Simulation summary

Within r2SCAN, Cu$_{2}$F$_{8}$GdLi (space group I422, #97) (remark: the magnetic order is undecided) is found to have a maximum local magnetic moment of 6.87 μ_B, a saturation magnetization of 0.41 T and an E(lowest non-FM order) − E(FM) of -3 meV per magnetic atom.

MoNi$_{8}$ (space group I4/mmm, #139) was studied in PBE, where its maximum local magnetic moment equals 0.07 μ_B, its saturation magnetization equals 0.04 T, its absolute value of the spin polarization at E$_{F}$ equals 14 % and its E(lowest non-FM order) − E(FM) equals 0.0 meV per magnetic atom.

Br$_{4}$Cl$_{2}$OTc$_{2}$ (space group C2/m, #12) was studied in r2SCAN+rVV10, where its maximum local magnetic moment equals 1.28 μ_B, its saturation magnetization equals 0.00 T and its E(lowest non-FM order) − E(FM) equals -134 meV per magnetic atom.

Within r2SCAN, AsMnNa (space group P4/nmm, #129) is found to have a maximum local magnetic moment of 3.96 μ_B, a saturation magnetization of 0.00 T and an E(lowest non-FM order) − E(FM) of -461.2 meV per magnetic atom. In the lab, AsMnNa (P4/nmm) shows an ordered moment of 4.01 μB (powder, for Mn, 14 K, neutron diffraction).

Within r2SCAN+U, FeSbOF6 (space group Cc) is found to have a maximum local magnetic moment of 3.88 μ_B, a saturation magnetization of 0.00 T and an E(lowest non-FM order) − E(FM) of -43 meV per magnetic atom.

Within r2SCAN+U, Mn$_{2}$O$_{6}$ScTa (space group R3, #146) is found to have a maximum local magnetic moment of 4.19 μ_B, a saturation magnetization of 0.00 T and an E(lowest non-FM order) − E(FM) of -24 meV per magnetic atom.

Within r2SCAN, EuGaO$_{4}$Zn (space group R3m, #160) (remark: the magnetic order is undecided) is found to have a maximum local magnetic moment of 5.95 μ_B, a saturation magnetization of 0.79 T and an E(lowest non-FM order) − E(FM) of 0.0 meV per magnetic atom.

NaBaFe2O6 (space group P4/mmm) was studied in r2SCAN, where its maximum local magnetic moment equals 2.98 μ_B, its absolute value of the spin polarization at E$_{F}$ equals 42 % and its E(lowest non-FM order) − E(FM) equals 70.5 meV per magnetic atom.

Within PBE, F$_{5}$Ni$_{2}$ (space group C2/c, #15) is found to have a maximum local magnetic moment of 1.56 μ_B, a saturation magnetization of 0.00 T, an absolute value of the spin polarization at E$_{F}$ of 0.0 % and an E(lowest non-FM order) − E(FM) of -19 meV per magnetic atom.

Within r2SCAN, CCeRe$_{2}$Si (space group Cmcm, #63) is found to have a maximum local magnetic moment of 0.66 μ_B, a saturation magnetization of 0.00 T, an absolute value of the spin polarization at E$_{F}$ of 0.0 % and an E(lowest non-FM order) − E(FM) of -7 meV per magnetic atom.

Fe$_{3}$Na$_{4}$O$_{7}$ (space group C2, #5) was studied in r2SCAN+U (remark: the magnetic order is undecided), where its maximum local magnetic moment equals 3.97 μ_B, its saturation magnetization equals 0.00 T, its absolute value of the spin polarization at E$_{F}$ equals 0.0 % and its E(lowest non-FM order) − E(FM) equals -0.9 meV per magnetic atom.

Within r2SCAN, Ir$_{2}$Mn (space group P4/mmm, #123) is found to have a maximum local magnetic moment of 3.45 μ_B, a saturation magnetization of 0.00 T, an absolute value of the spin polarization at E$_{F}$ of 0.0 % and an E(lowest non-FM order) − E(FM) of -360 meV per magnetic atom.

Within r2SCAN+rVV10, NaFe2OsO6 (space group R3) is found to have a maximum local magnetic moment of 3.82 μ_B, a saturation magnetization of 0.77 T and an E(lowest non-FM order) − E(FM) of 3 meV per magnetic atom.

Within r2SCAN+U, Bi$_{2}$Ni$_{6}$O$_{11}$ (space group P-1, #2) is found to have a maximum local magnetic moment of 1.65 μ_B, a saturation magnetization of 0.00 T and an E(lowest non-FM order) − E(FM) of -52 meV per magnetic atom.

Al$_{6}$Fe$_{3}$Nb (space group Pmm2, #25) was studied in r2SCAN, where its maximum local magnetic moment equals 0.75 μ_B, its saturation magnetization equals 0.00 T and its absolute value of the spin polarization at E$_{F}$ equals 25 %.

Within r2SCAN, Ni3CuN (space group Pm-3m) is found to have a maximum local magnetic moment of 0.31 μ_B, a saturation magnetization of 0.23 T, an absolute value of the spin polarization at E$_{F}$ of 43 % and an E(lowest non-FM order) − E(FM) of 9 meV per magnetic atom.

Within r2SCAN+U, CoCu$_{2}$O$_{5}$Si (space group C2/m, #12) is found to have a maximum local magnetic moment of 2.61 μ_B, a saturation magnetization of 0.00 T and an E(lowest non-FM order) − E(FM) of -9 meV per magnetic atom.

Within r2SCAN+U, LiCo2P3O10 (space group P21/m) is found to have a maximum local magnetic moment of 2.64 μ_B, a saturation magnetization of 0.00 T and an E(lowest non-FM order) − E(FM) of -2 meV per magnetic atom.

Within r2SCAN+U, Co$_{3}$CrLi$_{4}$O$_{8}$ (space group P-3m1, #164) is found to have a maximum local magnetic moment of 2.37 μ_B, a saturation magnetization of 0.00 T and an E(lowest non-FM order) − E(FM) of -113 meV per magnetic atom.

CaMnN2 (space group R-3m) was studied in PBE, where its maximum local magnetic moment equals 2.47 μ_B, its saturation magnetization equals 0.00 T and its E(lowest non-FM order) − E(FM) equals -42 meV per magnetic atom.

Ca$_{4}$MnO$_{5}$ (space group P2$_{1}$/m, #11) was studied in r2SCAN+U, where its maximum local magnetic moment equals 4.32 μ_B, its saturation magnetization equals 0.00 T and its E(lowest non-FM order) − E(FM) equals -5 meV per magnetic atom.

Within r2SCAN, AsMnRu (space group P-62m, #189) is found to have a maximum local magnetic moment of 3.90 μ_B, an absolute value of the spin polarization at E$_{F}$ of 50 % and an E(lowest non-FM order) − E(FM) of 36.9 meV per magnetic atom.

Within PBE, GdLuO3 (space group R-3) is found to have a maximum local magnetic moment of 6.78 μ_B, a saturation magnetization of 0.00 T and an E(lowest non-FM order) − E(FM) of -5 meV per magnetic atom.

F$_{8}$NbZr (space group Cmmm, #65) was studied in r2SCAN, where its maximum local magnetic moment equals 0.43 μ_B, its saturation magnetization equals 0.00 T and its E(lowest non-FM order) − E(FM) equals -9 meV per magnetic atom.